PET-OMAD-S (machine-learned potential) gives B3 AgCl (+3% [110] uniaxial strain, lateral dimensions fixed) an energy relative to the unstrained cell of 3.270 meV/atom and a uniaxial stress, positive in tension of 1.374 GPa. DFT-LDA gives GeSi3 (R3m) (at 4 GPa) a calculated smallest direct gap of 1.389 eV. PET-OMat-S (machine-learned potential) gives PdAuSn₈ (#21) a volume of 26 Å³ per atom. non-SCC DFTB (tight binding) gives fluorite-type SiO₂ a volume of 7 Å³ per atom. Experimentally, SiO2 (P3221) has a volume of 12.57 Å³/atom (diffraction). DFT (PBEsol) gives Ca₂Ni₆P₅ (#139) (uniaxial [001] strain of +1.5%) a density of states within about 0.4 eV of the Fermi level of 0.561 states/eV per atom, an energy relative to the unstrained cell of 1.768 meV/atom and a uniaxial stress, positive in tension of 2.792 GPa. PET-OMat-S (machine-learned potential) gives ReMoO₆ (#127) a volume of 14 Å³ per atom. SevenNet-0 (machine-learned potential) gives InB₄N₅ (#160) (remark: doubtful: it relaxed to a cell whose proportions differ from the given one's by over 8%) a formation energy of -0.5 eV per atom. DFT (PBE) gives WN (P63/mmc) a density of states within about 0.2 eV of the Fermi level of 0.401 states/eV per atom and a mean Fermi velocity of 8.017 10⁵ m/s.